DFT (PBEsol) run on trigonal B₂NP(112̄0) surface [#156], 5.8 Å film finished: surface energy γ = -0.2 J/m²
DFT (PBE) run on tetragonal SrRu₂As₂ [#139] finished: density of states N(E) averaged over approximately EF ± 0.2 eV = 0.338 states/eV per atom
DFT (PBEsol) run on wurtzite ZnSe [#186], neutral vacant selenium site, 36-atom cell finished: average outward breathing displacement of the defect's nearest neighbours = -0.314 Å, largest atomic shift in the host crystal = 0.736 Å
r2SCAN meta-GGA run on ZrTiO4 [Pmc21] finished: calculated width of the largest electronic gap close to EF = 3.226 eV, calculated energy gap between occupied and unoccupied states = 3.226 eV; vs observed: ZrTiO4 (alloy, Pbcn): band gap 3.65 eV (diffuse reflectance at room temperature)
PBE0@PBE run on MgZnO2 [R3m] finished: calculated direct gap Eg,dir = 4.186 eV; vs observed: MgZnO2 (alloy, P63mc): band gap 4.5 eV (film)
DFT (PBE) run on tetragonal CaNi₂As₂ [#139] finished: density of states N(E) averaged over approximately EF ± 0.4 eV = 0.550 states/eV per atom
PET-OMAD-S+D3(BJ) (machine-learned potential) run on tetragonal In₃P₂Sb(100) surface [#119], 8.8 Å film finished: surface energy γ = 0.8 J/m²
r2SCAN+rVV10 run on tetragonal MnNiAl₂ [#123], neutral manganese-on-nickel antisite, 32-atom cell finished: density of states N(E) averaged over approximately EF ± 0.4 eV = 0.521 states/eV per atom, spin polarisation near the Fermi level = -11.41 %, net spin magnetic moment per cell = 24.1 μ_B, max. atomic spin moment ms = 2.870 μ_B
DFT (PBE) run on trigonal MnTiP₂ [#164] finished: volume per atom = 14 Å3/atom
mBJ run on rhombohedral ordered PbHf₀.₅Ti₀.₅O₃ [#160] finished: mh* (harmonic average over directions) = 0.764 mₑ
DFT (PBEsol) run on orthorhombic Hf₃Co₂Ge₃(001) surface [#63], 19.7 Å film finished: vacuum work function = 4.5 eV
DFT (PBEsol) run on trigonal HgGeN₂ [#156], lithium on the mercury site, 11.1% Li finished: length of lattice vector a = 3.236 Å, c-axis length = 5.905 Å, ⟨d⟩ from the doped site to its 4 NNs = 2.059 Å, ΔV_atom/V_atom = -2.422 %